{"formula": "rhombohedral ordered Ge0.5Sn0.5S0.5Te0.5(11-20) surface", "sg": "R3m, no. 160", "case": "6.3 Å thin film", "xc": "DFT-PBE", "ionization energy [eV]": 4.75}
{"formula": "rhombohedral ordered SnSe0.5Te0.5(11-20) surface", "sg": "R-3m, no. 166", "case": "8.6 Å thin film", "xc": "DFT-PBEsol", "ionization energy [eV]": 4.51}
{"formula": "rhombohedral bismuth oxide (Bi2O3)", "sg": "R-3c, no. 167", "case": "(0001)-oriented surface, 4.6 Å thin film", "xc": "DFT-PBEsol", "ionization energy [eV]": 4.64}
{"formula": "2H-tungsten disulfide", "sg": "P63/mmc, no. 194", "case": "nanosheet, 1L", "observed": "WS2 (R3m): ionisation energy = 5.74 eV (film, 1 layer)", "xc": "DFT-PBE", "ionization energy [eV]": 5.69}